Task: estimate the HSE06@PBE result for Al at the In position (Al_In) in InGa2N3 in Cmc2_1 (1-in-4 replacement).
Answer: computed widest gap near the Fermi level 2.381 eV and computed gap between filled and empty levels 2.381 eV

Task: estimate the PBEsol result for Ta at the Sn position (Ta_Sn) in ilmenite-type MgSnO3 in R-3 (1-in-8 replacement).
Answer: computed widest gap near the Fermi level 2.739 eV and computed gap between filled and empty levels 0.000 eV
As measured, MgSnO3 (phase not stated) has an optical gap of 3.38 eV (film, direct allowed, spray-deposited from 1:1 Mg:Sn solution, annealed at 500 C, Tauc plot).

Q: What does revPBE give for F at the O position (F_O) in monoclinic NaOH (biaxial ε∥ = +0.75% on (010), 25% F)?
A: The computed widest gap near the Fermi level is 2.601 eV and the computed gap between filled and empty levels is 0.985 eV.

Q: What does r2SCAN give for Ge at the Al position (Ge_Al) in LaAlO3 in Imma (1-in-8 replacement)?
A: The computed widest gap near the Fermi level is 4.160 eV and the computed gap between filled and empty levels is 0.000 eV.
In experiments on undoped LaAlO3 (amorphous), the band gap is 5.6 eV.

Q: What does PBE0 give for As at the O position (As_O) (site 3 of 5) in SiO2 in C2 (1-in-16 replacement) (remark: doubtful)?
A: The computed widest gap near the Fermi level is 3.230 eV.
When undoped SiO2 (amorphous, fused silica) is measured, the band gap is 8.9 eV.

Task: estimate the mBJ result for Na at the Cd position (Na_Cd) in CdIn2Se4 in P-42m (1-in-4 doping, with +1% equibiaxial strain parallel to (001)).
Answer: computed widest gap near the Fermi level 1.725 eV and computed gap between filled and empty levels 0.000 eV
As measured, undoped CdIn2Se4 (α, P-42m) has a band gap of 1.55 eV (indirect, photoconductivity).

Q: What does PBE give for orthorhombic BaTiO3?
A: The computed widest gap near the Fermi level is 2.185 eV and the computed gap between filled and empty levels is 2.185 eV.
Experiment gives BaTiO3 (tetragonal, P4mm) a band gap of 3.3 eV.

Q: What does r2SCAN give for I substituting for Te in a sheet of BiSbSe2Te (25% I) (remark: doubtful: the moment doesn't fit the electron count, so bands are partly filled on this k-mesh)?
A: The computed widest gap near the Fermi level is 0.887 eV and the computed gap between filled and empty levels is 0.000 eV.

Q: What does HSE06 give for P substituting for S (site 2 of 4) in Mg6S4SeTe in P3m1 (1 in 16)?
A: The computed widest gap near the Fermi level is 2.322 eV and the computed gap between filled and empty levels is 0.000 eV.

Q: What does revPBE give for Zn2SSe in P3m1?
A: The computed widest gap near the Fermi level is 1.532 eV and the computed gap between filled and empty levels is 1.532 eV.

Task: estimate the r2SCAN result for a neutral Ge-on-Sn antisite in GeSnO4 in Cmmm (24-atom cell).
Answer: computed widest gap near the Fermi level 1.462 eV and computed gap between filled and empty levels 1.462 eV

Task: estimate the PBE+D3(BJ) result for Si substituting for Ga in wurtzite GaN in P63mc (12.5% Si).
Answer: computed widest gap near the Fermi level 2.077 eV and computed gap between filled and empty levels 0.000 eV
Experimentally, undoped GaN (hexagonal, P63mc) has a band gap of 3.4 eV.

Task: estimate the PBEsol result for a neutral Al vacancy (V_Al) (4-fold site) in Al4GeO8 in C2/m (supercell of 26 atoms).
Answer: computed widest gap near the Fermi level 3.622 eV and computed gap between filled and empty levels 0.000 eV

Task: estimate the PBE+D3(BJ) result for WMo3S6Se2 in Pmm2.
Answer: computed widest gap near the Fermi level 0.790 eV and computed gap between filled and empty levels 0.790 eV

Q: What does HSE06 give for ordered Cd0.4Zn0.6S in Cm?
A: The computed widest gap near the Fermi level is 2.640 eV and the computed gap between filled and empty levels is 2.640 eV.

Q: What does r2SCAN give for a neutral Hg-on-Cd antisite (site 3 of 5) in Cd5HgS6 in P3m1 (36-atom cell)?
A: The computed widest gap near the Fermi level is 0.959 eV and the computed gap between filled and empty levels is 0.959 eV.

Task: estimate the HSEsol result for ordered Hf0.25Zr0.75O2 in I-42m.
Answer: computed widest gap near the Fermi level 5.802 eV and computed gap between filled and empty levels 5.802 eV

Q: What does rSCAN give for HfTiO4 in Cm?
A: The computed widest gap near the Fermi level is 3.368 eV and the computed gap between filled and empty levels is 3.368 eV.
In experiments on HfTiO4 (orthorhombic, Pbcn), the optical gap is 3.42 eV (film, annealed, indirect allowed transition, XPS Hf:Ti 0.38:0.62, optical absorption).

Q: What does PBE give for Hf substituting for Sb in BiSbSeTe2 in R3m (1 in 7)?
A: The computed widest gap near the Fermi level is 0.401 eV and the computed gap between filled and empty levels is 0.000 eV.

Task: estimate the PBE result for YNbO4 in P2/c.
Answer: computed widest gap near the Fermi level 3.391 eV and computed gap between filled and empty levels 3.391 eV
Measurements on YNbO4 (monoclinic fergusonite, C2/c) find a band gap of 4.55 eV (powder, UV-vis diffuse reflectance).

Task: estimate the LDA result for MoSSe in P-3m1.
Answer: computed widest gap near the Fermi level 0.491 eV and computed gap between filled and empty levels 0.491 eV
Measurements on MoSSe (Janus 1H monolayer, P3m1) find an optical gap of 1.75 eV (monolayer, 77 K, photoluminescence).

Q: What does HSE06 give for a neutral native S interstitial (S_i) in HfS2 in P6_3mc (supercell of 24 atoms)?
A: The computed widest gap near the Fermi level is 1.319 eV and the computed gap between filled and empty levels is 1.319 eV.
In experiments on undoped HfS2 (P-3m1), the band gap is 1.96 eV.

Q: What does PBEsol give for a neutral O vacancy (V_O) (next to 1 Ge, 1 Hf and 1 Sn) in Hf2SnGeO8 in Immm (supercell of 36 atoms)?
A: The computed widest gap near the Fermi level is 1.161 eV and the computed gap between filled and empty levels is 1.161 eV.

Task: estimate the HSE06 result for Eu at the In position (Eu_In) in ordered In0.5Ga0.5N in P-4m2 (-0.5% biaxial strain in the (001) plane (indexed on the ordered cell), 25% Eu doping).
Answer: computed widest gap near the Fermi level 1.351 eV, computed gap between filled and empty levels 1.351 eV, net spin moment of the cell 6 μB and largest spin moment on one atom 5.857 μB
As measured, In0.5Ga0.5N (alloy, wurtzite, P63mc) has a band gap of 1.75 eV (film, 295 K, optical absorption).